We ran PBE on CrNbC2 in P4/mmm, No. 123 and found that its net magnetic moment is 0.55 μB/atom.

When Ba2Ni5Ga4 in Cmce is calculated with PBE, the net magnetic moment is 0.00 μB/atom.

We ran PBE on Na2CoRuO4 in C2/m, No. 12 (+0.8% biaxial strain in the (100) plane) and found that its net magnetic moment is 0.60 μB/atom.

We ran r2SCAN on Cu2CrSnS4 in I-42m, No. 121 and found that its net magnetic moment is 0.50 μB/atom.

We ran PBEsol on Li2FeO3 in C2/m, No. 12 (+2% biaxial strain in the (001) plane, other dimensions held) and found that its net magnetic moment is 0.33 μB/atom.

When CuMnO2 in P-1, No. 2 (at 1.5 GPa) is calculated with PBE, the net magnetic moment is 0.00 μB/atom.

Measurements on unstrained Fe4N (Pm-3m) find a saturation moment per atom of 1.8 μB (approximate, magnetometer). When tetrairon nitride in Pm-3m, No. 221 (on the lattice of V4N) is calculated with WC, the net magnetic moment is 2.06 μB/atom.

Measurements on unstrained Fe0.6Ni0.4 (alloy, Fm-3m) find a saturation moment per atom of 1.78 μB (magnetisation). When Fe3Ni2 in P4/mmm (+2.4% biaxial strain in the (001) plane, other dimensions held) is calculated with PBE, the net magnetic moment is 1.86 μB/atom.

When VNbSe4 in Cmmm, No. 65 (+1% biaxial strain in the (001) plane) is calculated with MS2, the net magnetic moment is 0.27 μB/atom.

We ran PBEsol on Cu2CoPtAl4 in Cmmm and found that its net magnetic moment is 0.07 μB/atom.

When BaMnGe3O9 in P-6c2, No. 188 is calculated with r2SCAN, the net magnetic moment is 0.00 μB/atom.

Measurements on MnV2O4 (Fd-3m) find a saturation moment per atom of 0.3 μB (spinel, 4.2 K). We ran PBEsol on spinel MnV2O4 and found that its net magnetic moment is 0.15 μB/atom.

We ran PBEsol on BaNiSe2 in R-3m, No. 166 (+2% biaxial strain in the (0001) plane, other dimensions held) and found that its net magnetic moment is 0.00 μB/atom.

We ran revPBE on Sr2RuSnO6 in C2/m, No. 12 and found that its net magnetic moment is 0.20 μB/atom.

We ran TPSS on MgMnSSe in Pmm2, No. 25 (on the lattice of MgZnSSe) and found that its net magnetic moment is 1.25 μB/atom.

We ran r2SCAN+rVV10 on maricite sodium manganese phosphate (-1% biaxial strain in the (100) plane) (remark: not the ground state) and found that its net magnetic moment is 0.71 μB/atom.

We ran PBE+U on Li4NiF7 in Pmn21 and found that its net magnetic moment is 0.00 μB/atom.

We ran r2SCAN on RbNa7Mn2O6 in C2/m and found that its net magnetic moment is 0.00 μB/atom.

When Mn2GaAl in Pmmm, No. 47 (spins alternating (001) planes) is calculated with PBE, the net magnetic moment is 0.00 μB/atom.

When a sheet of VSn3S8 (+1.5% biaxial strain in its plane) is calculated with RPBE (remark: doubtful: the cells may be in different spin or electronic states, so their differences needn't come from the stated change), the net magnetic moment is 0.08 μB/atom.

We ran r2SCAN+rVV10 on ZrV3O8 in C2/m, No. 12 (-3% uniaxial strain along [010]) and found that its net magnetic moment is 0.25 μB/atom.

We ran BLYP on calcite-type iron borate and found that its net magnetic moment is 0.00 μB/atom.

When CuFeP in P-62m, No. 189 (at 6 GPa) is calculated with PBE, the net magnetic moment is 0.59 μB/atom.

When RuNbO4 in Cmmm is calculated with rSCAN, the net magnetic moment is 0.20 μB/atom.

We ran r2SCAN on LiMnC2O6 in R-3, No. 148 and found that its net magnetic moment is 0.40 μB/atom.

When TiYAl2O6 in P4/mmm (at 20 GPa) is calculated with LDA, the net magnetic moment is 0.10 μB/atom.

We ran PBEsol on tetragonal PbVO3 (+0.8% biaxial strain in the (110) plane) and found that its net magnetic moment is 0.20 μB/atom.

We ran PBE+U on EuIr9P5 in P63/mmc, No. 194 and found that its net magnetic moment is 0.47 μB/atom.

When MgCoO2 in Pmmm (+2% biaxial strain in the (100) plane) is calculated with AM05, the net magnetic moment is 0.00 μB/atom.

When K2CuFeBr6 in P4/mmm is calculated with PBE, the net magnetic moment is 0.43 μB/atom.

We ran PBE on GdScO3 in Pnma (+3% biaxial strain in the (001) plane, other dimensions held) and found that its net magnetic moment is 1.40 μB/atom.

When MnPb in P213 is calculated with r2SCAN+rVV10 (remark: not the ground state), the net magnetic moment is 1.94 μB/atom.